Computed values

LiNi2Sn2 (space group No. 164)
functional: DFT-r2SCAN
E_f: -0.24 eV/atom

GaSCl (space group No. 158)
functional: r2SCAN+D4
E_f: -1.07 eV/atom

Pb2Al2O5 (space group No. 55)
functional: DFT-r2SCAN
E_f: -2.23 eV/atom

ZnTaSbO6 (space group No. 102)
functional: DFT-HSE06
E_f: -2.04 eV/atom

TaWAu (space group No. 123)
functional: DFT-r2SCAN
E_f: -0.10 eV/atom

SrCoAl4 (space group No. 51)
functional: DFT-r2SCAN
E_f: -0.36 eV/atom

K2MgAlGe2 (space group No. 115)
functional: DFT-PBEsol
E_f: -0.19 eV/atom

Cu3Si2AsSe4 (space group No. 8)
functional: DFT-HSE06
E_f: -0.36 eV/atom

ordered Sr0.5Ca0.5CO3 (space group No. 26)
functional: DFT-r2SCAN
E_f: -2.45 eV/atom

Gd2O5 (space group No. 12)
functional: r2SCAN+rVV10
E_f: -2.64 eV/atom

CsCdBr3 (space group No. 221)
functional: DFT-r2SCAN
E_f: -1.48 eV/atom
expt.: CsCdBr3 (P63/mmc): formation enthalpy = -743 kJ/mol (powder, 298.1 K, solution calorimetry)

Cu6MnTiSb6F42 (space group R-3)
functional: DFT-r2SCAN
E_f: -2.35 eV/atom

CsRb5BaBi4Zr4O18 (space group No. 156)
functional: DFT-r2SCAN
E_f: -2.38 eV/atom

Co3SbTe2 (space group No. 63)
functional: DFT-r2SCAN
E_f: -0.02 eV/atom

Ni8CrGe7Te8O48 (space group No. 5)
functional: r2SCAN+U
E_f: -1.44 eV/atom

Mg2NiB6 (space group No. 55)
functional: DFT-r2SCAN
E_f: -0.21 eV/atom

MgAl2Si10O24 (space group No. 1)
functional: DFT-r2SCAN
E_f: -2.98 eV/atom

NiHf(BO3)2 (space group R-3)
functional: DFT-r2SCAN
E_f: -2.66 eV/atom

BaHf2N3 (space group Cmcm)
functional: DFT-r2SCAN
E_f: -1.56 eV/atom

Mo3Pd25In4 (space group No. 221)
functional: DFT-r2SCAN
E_f: -0.26 eV/atom

K8Ba7SnNb8S32 (space group No. 6)
functional: HSEsol
E_f: -1.50 eV/atom

RhAuAl2 (space group No. 67)
functional: DFT-r2SCAN
E_f: -0.76 eV/atom

OsIr3 (space group No. 221)
functional: r2SCAN+rVV10
E_f: 0.03 eV/atom

Cs2Ir2P2Cl (space group I4/mmm)
functional: r2SCAN+rVV10
E_f: -1.20 eV/atom

BaMgTe2 (space group No. 122)
functional: r2SCAN+rVV10
E_f: -1.46 eV/atom

Pd7RhS8 (space group No. 6)
functional: DFT-r2SCAN
E_f: -0.44 eV/atom

Ru5Rh7 (space group R-3m)
functional: DFT-r2SCAN
E_f: 0.01 eV/atom

LuTe3 (space group No. 2)
functional: r2SCAN+D4
E_f: -0.86 eV/atom

K6Si2H5S4F (space group No. 5)
functional: DFT-HSE06
E_f: -0.99 eV/atom

Mg2TiO3 (space group No. 187)
functional: r2SCANh
E_f: -2.85 eV/atom

SrPbIn2Ge8N14 (space group No. 81)
functional: DFT-r2SCAN
E_f: -0.17 eV/atom

MnMoN2 (space group No. 194)
functional: DFT-r2SCAN
E_f: -0.65 eV/atom